Calculated properties

| crystal | space group | system | method | cell volume per atom [Å3/atom] | measured |
|---|---|---|---|---|---|
| FeSi-type OsSi | - | - | DFT-PBE | 13.7 | volume = 13.22 Å³/atom (diffraction) |
| chalcopyrite-type NaPN2 | - | under biaxial strain of +1.5% in the (001) plane | DFT-PBEsol | 11.0 | unstrained NaPN2 (I-42d): volume = 10.78 Å³/atom (diffraction) |
| C54-TiSi2 | - | under biaxial strain of -1% in the (001) plane | BLYP | 14.8 | unstrained TiSi2 (Fddd): volume = 14.14 Å³/atom (diffraction) |
| NiAs-type SnCu | - | at p = 4 GPa | SevenNet-l3i5 (machine-learned potential) | 18.4 | SnCu (P63/mmc) at ambient pressure: volume = 19.33 Å³/atom (diffraction) |
| w-BN | - | - | PET-OMAD-S (machine-learned potential) | 5.9 | BN (F-43m): volume = 5.91 Å³/atom (diffraction) |
| A-type La2O3 | - | at p = 8 GPa | vdW-DF-cx | 15.2 | La2O3 (Ia-3) at ambient pressure: volume = 18.62 Å³/atom (diffraction) |
| LT-TiPtGe | - | - | r2SCAN+SOC | 17.5 | - |
| rutile GeO2 | P42/mnm | at p = 12 GPa | r2SCAN+D3(BJ) | 9.0 | GeO2 (P42/mnm) at ambient pressure: volume = 9.22 Å³/atom (diffraction) |
| Ta2Mo2CN | I-4m2 | - | DFT-PBE | 12.9 | - |
| OsSe2 | P42/mnm | - | DFT-r2SCAN | 20.4 | OsSe2 (Pa-3): volume = 17.52 Å³/atom (diffraction) |
| MgGeO2 | R-3m | - | LDA+U | 10.9 | - |
| hcp Y | P63/mmc | - | optB88-vdW | 32.2 | volume = 33.79 Å³/atom (diffraction) |
| LuAuGe | P63mc | - | DFT-PBEsol | 19.5 | volume = 19.68 Å³/atom (diffraction) |
| CuZnP | F-43m | - | PET-OMat-S (machine-learned potential) | 15.2 | - |
| LaPd2As2 | I4/mmm | - | DFT-PBEsol | 19.0 | - |
| PbSb2O6 | P-31m | - | PET-MAD-S 1.6 (machine-learned potential) | 14.8 | volume = 14.54 Å³/atom (diffraction) |
| Ba2N | R-3m | -2.4% biaxial strain in the (0001) plane | DFT-r2SCAN | 34.1 | unstrained Ba2N (R-3m): volume = 35.03 Å³/atom (293 K, diffraction) |
| TiMoAlC | P63mc | - | DFT-r2SCAN | 13.4 | - |
| B2 TiOs | Pm-3m | - | DFT (LDA) | 14.0 | volume = 14.61 Å³/atom (diffraction) |
| beta-Sn | I41/amd | at p = 1 GPa | GFN1-xTB (tight binding) | 22.1 | Sn (I41/amd) at ambient pressure: volume = 27.05 Å³/atom (diffraction) |
| Na4ClF3 | Pm-3m | - | DFT-PBE | 16.1 | - |
| β-BeO | - | - | DFT (LDA) | 7.0 | volume = 6.97 Å³/atom (diffraction) |
| AlB2-type ZrB2 | - | at p = 7.5 GPa | DFT-PBEsol | 9.8 | ZrB2 (P6/mmm) at ambient pressure: volume = 10.18 Å³/atom (diffraction) |
| NaInO2 | R-3m | under biaxial strain of +1.2% in the (0001) plane | AM05 | 12.8 | - |